First-principles data

| Formula | Space group | experiment | Theory | Theoretical energy gap [eV] |
|---|---|---|---|---|
| β-PdH | - | band gap = 0 eV (a metal, no gap) | r2SCAN | 0.00 |
| Ca2AsI | R-3m | - | HSE06 | 2.28 |
| Li12AgTi5Si6O29 | Cmm2 | - | HSE06 | 2.37 |
| VMoF8 | C2/m | - | r2SCAN+U+rVV10 | 1.23 |
| Li3RuO4 | P2/c | - | HSE06 | 2.82 |
| Li3AlF6 | P-3c1 | - | r2SCAN0 | 12.18 |
| W2Mn21B6 | I4mm | - | r2SCAN | 0.00 |
| RbLi(NO3)2 | I-42d | - | evGW0 | 8.71 |
| AgHgF2 | I4/mmm | - | HSE06 | 0.72 |
| wurtzite InP | P63mc | InP (P63mc): band gap = 1.42 eV (nanostructure, 300 K, photoluminescence) | HSE06 | 1.48 |
| MoTeSe | Cm | - | G0W0 with spin-orbit coupling | 1.13 |
| Cs5Au6 | P4/mmm | - | r2SCAN | 0.00 |
| CsNa3S10 | P21/c | - | HSE06 | 2.80 |
| InTaN | I4/mmm | - | r2SCAN | 0.52 |
| YAl(BO3)2 | P63/m | - | DD-RSH-CAM with spin-orbit coupling | 9.58 |
| AgMn2AlTe4 | I-4 | - | HSE06 | 2.36 |